- CaLaPdAu, (110) film, about 10 Å thick, with Ag for the outermost Au: SOGGA computed band gap E_g 0.00 eV
- SrLaCoH6 (F-43m, cubic): HISS (remark: doubtful) computed band gap E_g 0.64 eV
- Zr8N2O (C2/m): r2SCAN+rVV10 computed band gap E_g 0.00 eV
- AuNiSb (F-43m, cubic), (110)-oriented surface, 4.2 Å thick film: HSE06 computed band gap E_g 0.00 eV
- HfZrSn (P-62m, hexagonal), (10-10)-oriented surface, 20.0 Å thick film: PBEsol computed band gap E_g 0.00 eV
- Ta2Nb2Se3S3 (Pm, monoclinic): WC computed band gap E_g 0.00 eV
- Nb2W2Mo (Fmm2, orthorhombic), (010)-oriented surface, 6.8 Å thick film: HSE06 computed band gap E_g 0.00 eV
- MgPd3P (P21/m, monoclinic): r2SCAN computed band gap E_g 0.00 eV
- La3CrAl3Ge2 (P-62m), (10-10) surface, 18.6 Å film: PBEsol+DMFT computed band gap E_g 0.00 eV
- Ba2AgIn2 (C2/m, monoclinic), (010)-oriented surface, 10.4 Å thick film: r2SCAN computed band gap E_g 0.00 eV
- AuAg2In4 (P-1, triclinic): PBEsol computed band gap E_g 0.00 eV
- InTeS2 (R-3m), (10-10) surface, 4.4 Å film: LDA computed band gap E_g 0.00 eV
- vacancy-ordered double perovskite rubidium hexabromopalladate(IV), (110)-oriented surface, 7.3 Å thick film: r2SCAN+D3(BJ)-ATM computed band gap E_g 1.09 eV
- Ag4SiO4 (P42/n), (001) surface, 4.6 Å film: PBEsol computed band gap E_g 0.69 eV
- SnGe2SiSeS7 (P1, triclinic): revPBE0 computed band gap E_g 4.14 eV
- YBO2Se (Cmc21), (100) surface, 5.6 Å film: TASK computed band gap E_g 4.34 eV [measured: bulk YBO2Se (Cmc21): band gap = 3.45 eV (optical)]